Simulation summary

FePtNi2 in Pmm2, no. 25; DFT (PBE); magnetic moment: 1.16 μB per atom
Cs4BaNi3F12 in R-3m, no. 166; r2SCAN meta-GGA; magnetic moment: 0.30 μB per atom
VSnTe4 in P2/m, no. 10; DFT (PBE); magnetic moment: 0.18 μB per atom
shandite Co3Sn2S2, ferromagnetic; rSCAN; magnetic moment: 0.41 μB per atom; vs observed: Co3Sn2S2 (R-3m): net moment = 0.129 μB/atom (roughly, at 2 K, by SQUID magnetometry, on a single crystal)
AgCoCuBi in P3m1, no. 156; WC; magnetic moment: 0.22 μB per atom
SmRuSi in P4/nmm, no. 129; TPSS; magnetic moment: 2.01 μB per atom; vs observed: saturation moment per atom = 0.05 μB (magnetization)
TiVO4 in Cmmm, no. 65, +1.5% isotropic strain within the (100) plane; r2SCAN meta-GGA; magnetic moment: 0.17 μB per atom
VIr2NbO8 in Pm; DFT (PBEsol); magnetic moment: 0.10 μB per atom
Na2MgNiF7 in Imma, no. 74; r2SCAN meta-GGA; magnetic moment: 0.00 μB per atom
LaFe2BiO6 in R32, no. 155; DFT (PBEsol); magnetic moment: 0.58 μB per atom
MnZn in Pm-3m, no. 221; MS2; magnetic moment: 1.41 μB per atom
MnZn3 in P4/mmm, no. 123, +2.25% isotropic strain within the (100) plane; WC; magnetic moment: 0.00 μB per atom